Relaxed structures from a DFT study of α-Ga2O3 (R-3c) with Ce on 3.12% of the Ga sites (1.3×10²¹ cm⁻³); periodic array of neutral dopants, at the undoped r2SCAN lattice

They can include metastable forms, forms that only their symmetry keeps from distorting, and reference structures, such as a clean host or a free molecule. Many lattices were held, and may come from another functional.

A doped cell (1 Ce, 31 Ga and 48 O atoms, net moment 0.9 μB), relaxed in r2SCAN on the undoped crystal's lattice:
80
Lattice="4.9855 8.6352 0 4.9855 -8.6352 0 -4.9855 -2.8784 -8.9624" pbc="T T T"
Ga 0.002 -0.001 -8.761
Ga 0.008 -8.643 -8.658
Ga -2.5 -4.321 -8.658
Ga 2.496 -4.31 -8.659
O 0.988 -10.094 -7.856
O 3.264 -2.735 -7.856
O 0.996 -1.414 -7.873
O -1.72 -0.156 -7.874
O 0.727 1.567 -7.874
O 0.739 4.191 -7.855
O 0.755 -7.065 -7.813
O -1.507 -5.757 -7.813
O 3.438 -5.747 -7.801
O 0.757 -4.452 -7.812
O -1.726 -2.786 -7.802
O 3.277 -0.104 -7.801
Ga 2.497 -7.243 -7.05
Ga 2.453 1.458 -7.05
Ga 0.039 -2.855 -7.048
Ga 4.987 -2.879 -7.026
Ga -2.485 -1.471 -6.461
Ga 2.517 -1.419 -6.461
Ga -0.029 2.888 -6.461
Ga 0.003 -5.758 -6.431
O 1.77 -8.532 -5.67
O 1.521 -2.839 -5.667
O 1.7 2.734 -5.669
O 4.223 -4.18 -5.613
O -0.745 -1.569 -5.626
O 4.241 -1.567 -5.612
O 1.733 0.137 -5.626
O -0.983 1.43 -5.626
O 1.511 5.746 -5.613
O 1.684 -5.867 -5.48
O -0.745 -4.245 -5.482
O 4.053 1.475 -5.479
Ga 2.511 -4.246 -4.783
Ga 5.043 -0.052 -4.783
Ga 0.002 -0.001 -4.792
Ga 2.424 4.296 -4.784
Ga 2.598 -7.228 -4.226
Ga 4.987 -2.879 -4.19
Ga -0.023 -2.774 -4.224
Ga 2.416 1.366 -4.227
O 3.51 -8.687 -3.38
O 1.158 -3.974 -3.376
O 0.785 -1.256 -3.379
O 5.956 0.983 -3.377
O 0.698 1.305 -3.38
O 2.864 2.988 -3.377
O 3.226 -5.619 -3.349
O 5.887 -4.284 -3.334
O 3.32 -2.956 -3.333
O 5.754 -1.397 -3.333
O 3.496 0.017 -3.349
O 3.255 5.602 -3.35
Ce 4.988 2.876 -2.984
Ga 4.973 -5.756 -2.537
Ga 7.487 -1.454 -2.537
Ga 2.504 -1.426 -2.537
Ga 2.545 -4.262 -1.91
Ga 5.011 -0.073 -1.911
Ga 0.002 0 -1.949
Ga 2.422 4.332 -1.91
O 4.226 -7.069 -1.123
O 4.244 -4.444 -1.083
O 1.749 -2.722 -1.089
O 6.714 -2.741 -1.083
O 4.004 -1.453 -1.082
O 6.742 -0.154 -1.09
O 1.739 -0.126 -1.124
O 4.237 1.49 -1.088
O 1.484 2.872 -1.09
O 6.564 2.921 -1.087
O 4.161 4.222 -1.088
O 4.01 7.192 -1.124
Ga 4.987 -2.88 -0.272
Ga 2.5 1.43 -0.308
Ga 7.483 1.447 -0.307
Ga 4.977 5.755 -0.307
